## monoclinic Sn4Se5S3 (Cm), ultrathin sheet, 1 monolayer
vdW-DF2 results
calculated band gap: 0.79 eV

## (1 0 0)-oriented anti-K2NiF4-type Ca4P2O surface, t_film = 4.5 Å
DFT (PBEsol) results
E_vac − E_CBM: 1.95 eV

## rhombohedral Cs4PbCl6 (R-3c)
DFT (PBE) results
remark: doubtful
hole effective mass (harmonic mean over directions): 5.069 mₑ

## PdNiSi2 (P21/m), neutral Ni interstitial, 32-atom cell, from the pure elements
DFT (PBEsol) results
remark: doubtful: it includes the strain energy of another functional's geometry
ΔE_f: -0.14 eV

## (0 1 0)-oriented monoclinic Ga3AlSb4 surface (Cm), t_film = 10.8 Å
DFT (PBE) results
valence band maximum below the vacuum level: 4.57 eV

## L12 TiCo3 (Pm-3m), (111) surface, 6.1 Å film
r2SCAN meta-GGA results
remark: doubtful: it includes the strain energy of another functional's geometry
surface formation energy: 2.43 J/m²

## (0 1 0)-oriented monoclinic Mg3ZnO4 surface (C2/m), t_film = 7.6 Å
PBE+D3(BJ) results
E_vac − E_CBM: 3.40 eV

## (1 0 0)-oriented tetragonal GePb2 surface (I-4m2), t_film = 7.0 Å
r2SCAN meta-GGA results
remark: doubtful: it includes the strain energy of another functional's geometry
surface formation energy: 0.42 J/m²

## GeSb2Se4 (R3m)
DFT (PBE) results
calculated band gap: 0.25 eV

## trigonal CdMgS2 (P3m1), Ag substitutional on Cd, 1 of 9 replaced
DFT (PBE) results
remark: doubtful: it includes the strain energy of another functional's geometry
substitution energy: 2.28 eV

## (0 1 0)-oriented monoclinic Ge2SiN4 surface (P2_1/m), t_film = 7.5 Å
vdW-DF-C09 results
E_vac − E_CBM: 4.92 eV

## rock-salt lead telluride (Fm-3m)
DFT-LDA results
cell volume per atom: 32.3 Å^3/atom
measured: volume = 33.73 Å³/atom (diffraction)